[r²SCAN+rVV10] magnesium beryllium telluride MgBeTe2 (space group I-42d), (102)-oriented surface, outermost layer Te, subsurface Mg2Be2Te2: γ_surf = 0.49 J/m^2
[r²SCAN+rVV10] MoP2O8 (space group P21212): layer thickness between outermost atomic planes = 6.47 Å, repeat distance per layer in the bulk = 7.62 Å, closest atomic contact between neighboring layers = 2.92 Å
[DFT-HSE06] lanthanum tantalate (space group Cmc21), (010)-oriented surface, outermost layer O, subsurface La, from the bulk band edges: E_vac − E_VBM = 7.19 eV
[r²SCAN+rVV10 with HSE06 band edges] wurtzite aluminum antimonide (space group P63mc), substitutional nitrogen impurity at the antimony site, Δμ at the growth limit of lowest defect ΔHf: midgap formation energy = 3.02 eV
[r²SCAN+rVV10 with HSE06 band edges] ordered CdTe0.2S0.8 (space group I-4m2), substitutional fluorine impurity at the sulfur site, 4f position, fractional coordinates 0, 0.5, 0.05, optimal growth conditions for forming this defect (remark: further charges may be stable): E_f(q = +1, EF = E_VBM) = 0.17 eV, E_f(q = -1, EF = E_VBM) = 2.81 eV
[r²SCAN+U] β-manganese dioxide (space group P42/mnm): total magnetic moment per atom = 0.00 Bohr magnetons per atom
[DFT-r2SCAN] Sc2(SeO3)2(SeO4) (space group P21/c): V/N = 14.7 Å^3/atom; vs observed: volume 14.50 Å³/atom (298 K, diffraction)
[r²SCAN+rVV10 with HSE06 band edges] thallium lutetium telluride TlLuTe2 (space group R-3m), antisite thallium on the lutetium sublattice, Δμ at the growth limit of lowest defect ΔHf (remark: further charges may be stable; Its formation energy is below zero at every Fermi level, so either the crystal takes up this defect in bulk, or a competing phase that would limit it isn't listed): E_f(q = -2, EF = E_VBM) = -0.18 eV
[r²SCAN+rVV10] barium strontium manganese selenide BaSrMnSe3 (space group Pnma), (101)-oriented surface, outermost layer Mn, subsurface 3 Se: sphere-integrated magnetisation of the outermost manganese atoms = 4.17 μ_B
[DFT-r2SCAN] strontium calcium iridium oxide Sr2CaIrO6 (space group P21/c), (10-1)-oriented surface, outermost layer O, subsurface O and O: γ_surf = 1.40 J/m^2
[DFT-r2SCAN] terbium ruthenium boride TbRuB2 (space group Pnma), (101)-oriented surface, outermost layer Tb2Ru, subsurface 2 B: isotropic surface stress f (tensile positive) = 2.5 N/m
[DFT-r2SCAN] intermetallic MgPd4Au3 (space group I4/mmm), (114)-oriented surface, outermost layer MgPd4Au3, subsurface MgPd4Au3: vacuum work function = 4.95 eV
[DFT-r2SCAN] bismuth sulphate (space group C2/c), neutral bismuth-site vacancy, bismuth chemical potential at its upper limit: ΔEf = 8.76 eV
[r²SCAN with HSE06 band edges] potassium copper zirconium sulfide KCuZrS3 (space group Cmcm), antisite potassium on the copper sublattice, Δμ at the growth limit of lowest defect ΔHf: midgap formation energy = 3.45 eV
[DFT-r2SCAN] monoclinic zirconium oxide (space group P21/c), substitutional fluorine impurity at the oxygen site adjacent to a substitutional strontium impurity at the zirconium site: binding energy Eb for F_{O}^+ + Sr_{Zr}^2- -> (F_{O}–Sr_{Zr})^- (> 0 is attractive) = 0.85 eV
[r²SCAN+rVV10 with HSE06 band edges] In2AlSb3 (space group I-4m2), interstitial Sb: E(+/2+) - E_VBM = 0.05 eV, E_CBM - E(+/2+) = 0.88 eV, E(-/0) - E_VBM = 0.75 eV, E_CBM - E(-/0) = 0.19 eV
[PBE0] α-aluminium oxide, substitutional carbon impurity at the aluminum site adjacent to a hydrogen interstitial defect (remark: C_Al–H_i(-2) has rearranged away from the named sites): metastable E(2-/-) - E_VBM = 6.04 eV
[r²SCAN+rVV10] Ca2Cu (space group Pnma), (001) surface, ending in Ca over Ca and Cu: γ_surf = 0.51 J/m^2
[PBE0] InGaZnO4 (space group P2/m), Mg on Zn's site next to Sn on In's site, an ordered alloy: binding energy Eb for Mg_{Zn}^0 + Sn_{In}^+ -> (Mg_{Zn}–Sn_{In})^+ (> 0 is attractive) = 0.01 eV
[r²SCAN with HSE06 band edges] YAlTeO6 (space group P-31c), tellurium-site vacancy: unpaired-spin count for q = -5 = 1, unpaired-spin count for q = -6 = 0.00
[r²SCAN+rVV10] potassium tritelluride (space group Pnma), (201)-oriented surface, outermost layer 2 Te, subsurface Te, from the bulk band edges: electron affinity (EA) = 3.54 eV
[DFT-HSE06] Ca2SnO4 (space group Pbam), (111) surface, ending in 2 O over CaO, from the bulk band edges: E_vac − E_VBM = 6.20 eV
[r²SCAN with HSE06 band edges] Ca3Al2N4 (space group C2/c), N vacancy, site 8f at 0.16 0.07 0.58, in the growth that favours it most (remark: further charges may be stable): E_f(q = +3, EF = E_VBM) = -2.34 eV, E_f(q = +2, EF = E_VBM) = -1.85 eV, E_f(q = +1, EF = E_VBM) = -0.70 eV
[DFT-HSE06] zincblende gallium(III) phosphide, substitutional nitrogen impurity at the phosphorus site adjacent to a phosphorus-site vacancy (remark: N_P–v_P(-3) can rearrange into a lower defect; N_P–v_P can rearrange into a lower defect): total magnetic moment in charge state -3 = 0 μ_B
[DFT-HSE06] CaMgSi2O6 (space group C2/c), Mn on Mg's site: E(0/+) - E_VBM = 2.17 eV, E_CBM - E(0/+) = 4.33 eV
[r²SCAN+rVV10] cesium niobium chloride Cs3Nb2Cl9 (space group P63/mmc), (10-11)-oriented surface, outermost layer Cl, subsurface Cs, from the bulk band edges: electron affinity (EA) = 3.47 eV
[DFT-r2SCAN] copper diphosphide (space group P21/c), (001)-oriented surface, outermost layer CuP, subsurface P: vacuum work function = 4.78 eV
[DFT-r2SCAN] AlTi2O5 (space group Cmcm), (100) surface, ending in AlTi2O5 over AlTi2O5: isotropic surface stress f (tensile positive) = 2.1 N/m
[r²SCAN+rVV10 with HSE06 band edges] tin(II) monofluorophosphate (space group P21/c), substitutional carbon impurity at the oxygen site, lattice site 4e (0.31, 0.19, 0.54), growth environment where the defect forms most readily: E_f(q = +2, EF = E_VBM) = 2.29 eV, E_f(q = +1, EF = E_VBM) = 2.68 eV, E_f(q = -1, EF = E_VBM) = 5.82 eV, E_f(q = -2, EF = E_VBM) = 8.46 eV
[DFT-r2SCAN] sodium aluminum titanium oxide NaAl5Ti2O12 (space group Pbam): computed bandgap = 3.24 eV
[r²SCAN+U] calcium manganese oxide Ca3Mn2O6 (space group I4/mmm), (001)-oriented surface, outermost layer O, subsurface Ca: sphere-integrated magnetisation of the outermost manganese atoms = 3.03 μ_B
[DFT-r2SCAN] calcium bismuth oxide CaBi2O6 (space group P-31m): ΔEf = -1.48 eV/atom